Computed values

1. Ca<sub>3</sub>W<sub>2</sub>N<sub>6</sub> (I4/mmm), ε<sub>biax</sub> = -1.2% in the (001) plane: DFT (r2SCAN) lowest optical phonon at the zone centre (negative if imaginary) 70.06 cm⁻¹
2. BiSbO<sub>3</sub> (Pna2<sub>1</sub>), ε_[100] = +3%, uniaxial: DFT (PBEsol) energy relative to the unstrained cell 2.943 meV/atom, uniaxial stress, positive in tension 1.873 GPa
3. Ti<sub>2</sub>Ru<sub>3</sub>P<sub>2</sub> (R3m): mTASK mean electron mass 0.75 m_e
4. Nb3Co4Zn (R-3m): DFT (PBEsol) density of states within about 0.2 eV of the Fermi level 0.826 states/eV per atom, spin polarisation near the Fermi level 4.31 %, shear modulus (Hill average) 38.23 GPa, Young's modulus (Hill average) 108.0 GPa, elastic constant C11 298.0 GPa, elastic constant C12 168.3 GPa
5. Si<sub>3</sub>Ge<sub>2</sub>Sn (I-4m2): WC (remark: doubtful: the gap is so narrow that the bands may be crossed or inverted) calculated band gap 0.12 eV
6. CdCl<sub>3</sub> (C2): DFT (PBEsol) (remark: without LO-TO splitting) top optical phonon 288 cm-1
7. Ba<sub>2</sub>ZrSnO<sub>6</sub> (Fm-3m): DFT (r2SCAN) lattice constant a 8.331 Å, density 6.668 g/cm³, mean distance to the nearest neighbour 2.248 Å
8. CdZn<sub>3</sub>TeS<sub>3</sub> (Amm2): PBEsol+D3(BJ) calculated band gap 0.00 eV
9. TaNi6Cd (P4/mmm), on the lattice of TaNi6In: DFT (r2SCAN) (remark: without LO-TO splitting) top optical phonon 256 cm-1
10. PdTeO<sub>4</sub> (C2/c): DFT (LDA) mean electron mass 2.23 m_e
11. Li2CrOCl5 (Cm): DFT (r2SCAN) largest spin moment on one atom 0.921 μB
12. CuI (Cmme): rVV10 density 5.136 g/cm³, mean distance to the nearest neighbour 2.508 Å, lattice constant a 5.250 Å, lattice constant b 7.016 Å, lattice constant c 6.687 Å, mean distance from the Cu site to its 6 nearest neighbours 2.880 Å; vs experiment: CuI (cubic, F-43m): density 5.67 g/cm³ (298 K)
13. CuO (P4<sub>2</sub>/mmc): PET-OMAD-S (machine-learned potential) elastic constant C44 6.36 GPa, Poisson's ratio (Hill average) 0.445; vs experiment: CuO (C2/c): Poisson's ratio 0.31 (polycrystal, measured elastic data extrapolated to full density)
14. ScCuSi (P63/mmc), +1.6% biaxial strain in the (0001) plane: hybrid DFT (HSE06) lowest optical phonon at the zone centre (negative if imaginary) -167.3 cm⁻¹
15. ZnCd<sub>5</sub>S<sub>4</sub>Se<sub>2</sub> (Cm): PET-OMat-S (machine-learned potential) bulk modulus 52 GPa
16. Ti<sub>4</sub>GaSn (P-6m2), ε<sub>biax</sub> = -4.5% in the (11-20) plane: HSE12s density of states within about 0.2 eV of the Fermi level 0.608 states/eV per atom, energy relative to the unstrained cell 65.78 meV/atom, mean in-plane stress, positive in tension -15.32 GPa
17. Hf<sub>2</sub>CS (R-3m): hybrid DFT (HSE06) (remark: doubtful: it includes the strain energy of another functional's geometry) energy relative to the P63/mmc structure 91.54 meV/atom
18. CsK<sub>3</sub>Ag<sub>2</sub>As<sub>2</sub> (Pm): hybrid DFT (HSE06) transverse speed of sound in a polycrystal 1.490 km/s, elastic Debye temperature 155.5 K
19. LuCu<sub>2</sub>In (Fm-3m), in the LuAu<sub>2</sub>In lattice: DFT (r2SCAN) phonon-limited resistivity at 300 K 28.6 μΩ cm
20. MgYCuZn (F-43m): PET-MAD-S 1.6 (machine-learned potential) shear modulus (Hill average) 28.06 GPa, Young's modulus (Hill average) 73.30 GPa, elastic constant C11 89.69 GPa, elastic constant C12 49.55 GPa, elastic constant C44 35.13 GPa, Poisson's ratio (Hill average) 0.306
21. CrCuTe<sub>4</sub> (P2/m): DFT (PBEsol) density of states within about 0.2 eV of the Fermi level 0.413 states/eV per atom, spin polarisation near the Fermi level -25.49 %, shear modulus (Hill average) 20.15 GPa, Young's modulus (Hill average) 51.42 GPa, largest spin moment on one atom 2.659 μB, Poisson's ratio (Hill average) 0.276
22. YbNi<sub>4</sub>Au (F-43m): DFT (PBEsol) (remark: doubtful) volume 13.3 Å³/atom
23. wurtzite MgSe, ε<sub>biax</sub> = +1.2% in the (11-20) plane: DD-r2SCANH calculated band gap 4.42 eV; vs experiment: unstrained MgSe (zinc blende, F-43m): band gap 4.05 eV (300 K)
24. SrCa<sub>3</sub>Ag<sub>8</sub> (Cm): hybrid DFT (HSE06) density of states within about 0.4 eV of the Fermi level 0.339 states/eV per atom, energy of mixing from CaAg2 and SrAg2 in the Imma structure 5.144 meV/atom
25. ZnSiAs<sub>2</sub> (Pna2<sub>1</sub>): hybrid DFT (HSE06) calculated band gap 1.70 eV; vs experiment: ZnSiAs2 (I-42d): band gap 1.7 eV
26. Ga7P2Bi4Sb (R3m): DFT (PBEsol) energy of formation -0.01 eV/atom
27. BaSr5Si2O10 (Fmm2): DFT (PBEsol) mean electron mass 0.41 m_e
28. Bi<sub>2</sub>GeO<sub>5</sub> (Cmc2<sub>1</sub>), ε<sub>biax</sub> = +1% in the (001) plane: DFT (PBEsol) lowest optical phonon at the zone centre (negative if imaginary) 55.88 cm⁻¹, mean electronic relative permittivity 5.406, long-wavelength refractive index (mean over directions) 2.325
29. MoSiGe (P3<sub>2</sub>12): DFT (LDA) lowest optical phonon at the zone centre (negative if imaginary) 154.2 cm⁻¹
30. LaCuAs<sub>2</sub> (R-3m): hybrid DFT (HSE06) (remark: doubtful: it includes the strain energy of another functional's geometry) energy of formation -0.63 eV/atom
31. Hg3ZnSTe3 (R3m), +2.4% biaxial strain in the (11-20) plane: SevenNet-0 (machine-learned potential) (remark: without LO-TO splitting) top optical phonon 245 cm-1
32. HgZn<sub>2</sub>Te<sub>3</sub> (C222<sub>1</sub>): DD-RSH-CAM calculated band gap 1.52 eV